First-principles data

| formula | symmetry | case | theory | result | experimental value |
|---|---|---|---|---|---|
| CdGa2O2 | P21/c, #14 | - | r²SCAN | volume 15.8 Å3/atom | - |
| Sc2TiPd4SbTe3 | P-42m, #111 | double counting: fixed, bands: pbesol, kelvin: 600 | PBEsol+DMFT at 600 K with a fixed double counting, paramagnetic | band gap of the paramagnetic state from DMFT 0.0 eV; DMFT mass enhancement 1.70; coefficient of the T-linear electronic heat capacity per formula unit in DMFT 25.6 mJ/(mol K²); largest long-lived local moment along one axis in paramagnetic DMFT 0.90 Bohr magnetons; largest DMFT instantaneous local moment m_inst along the spin quantisation axis 1.73 Bohr magnetons | - |
| CoGaGeO5 | P-1, #2 | - | r2SCAN+U | net magnetization 0.00 μ_B/atom | - |
| SrGe2VO6 | C2/c, #15 | - | HSEsol | E_f -2.30 eV per atom | - |
| Fe9C2 | P321, #150 | - | r²SCAN | E_f 0.17 eV per atom | - |
| TaCo3 | R-3m, #166 | - | r²SCAN | net magnetization 0.47 μ_B/atom | - |
| Mg2CrBi | P2/m, #10 | - | r2SCAN+rVV10 | volume 23.3 Å3/atom | - |
| SrLaMn3Pd9Sb3P4 | P-6, #174 | - | r²SCAN | maximum on-site magnetic moment 4.13 Bohr magnetons; magnetic polarization J 0.00 T; absolute spin polarisation at the Fermi level 0.00 %; energy by which FM order is favored over the best competing order -10 meV per magnetic atom | - |
| Cs4TiO4 | P-421c, #114 | - | r2SCAN+U | E_f -2.18 eV per atom | - |
| Ni3Pb2S2 | R-3m | - | r²SCAN | net magnetization 0.00 μ_B/atom | - |
| Ba3RuO5 | C2/m | - | r²SCAN | E_f -2.41 eV per atom | - |
| GeSb2Po2Te2 | R-3m, #166 | - | r2SCAN+D4 | net magnetization 0.00 μ_B/atom | - |
| FeInTh2AsO5 | P21/m, #11 | double counting: following, bands: r2scan, kelvin: 600 | r2SCAN+DMFT at 600 K, paramagnetic | band gap of the paramagnetic state from DMFT 0.0 eV; DMFT local moment m_loc on long timescales 2.47 Bohr magnetons; instantaneous on-site magnetic moment m_inst (DMFT) 2.82 Bohr magnetons | - |
| η-Fe5Si3 (10-11) | - | - | r²SCAN | surface energy per unit area 1.98 J/m2 | - |
| Li6TiSi | P4/mbm | - | r²SCAN | E_f -0.14 eV per atom | - |
| SrCu2(BO3)2 | I-42m, #121 | - | r2SCAN+U | volume 12.3 Å3/atom | volume 12.21 Å³/atom (100 K, diffraction) |